DFT results

* t-ZrO2, -1.2% biaxial strain in the (001) plane: HSE06@PBE calculated minimum direct band gap 6.281 eV; vs lab value: ZrO2 (tetragonal, P42/nmc): smallest direct gap 5.87 eV (film, nanostructure, 5 nm layers in Al2O3 nanolaminate, Al2O3 absorption subtracted, optical transmission and reflection)
* Sc3Ga2AlN6 [No. 8], at 8 GPa: HSEsol calculated minimum direct band gap 3.252 eV
* Na3LiCl3I [No. 160], +2% biaxial strain in the (0001) plane, other dimensions held: r2SCAN+rVV10 calculated minimum direct band gap 3.515 eV
* AlB3N2P2 [No. 187]: vdW-DF-cx calculated minimum direct band gap 0.679 eV
* InGaAlN3 [No. 156]: DFT-PBEsol calculated minimum direct band gap 0.806 eV
* Bi2O2Te [No. 160]: DFT-PBEsol calculated minimum direct band gap 0.461 eV
* 4H-SnS2: HSEsol calculated minimum direct band gap 2.181 eV; vs lab value: SnS2 (P-3m1): smallest direct gap 2.88 eV (optical measurement)
* NaAgBr2 [P4/mmm], on the lattice of NaAgCl2: DFT-PBEsol calculated minimum direct band gap 2.913 eV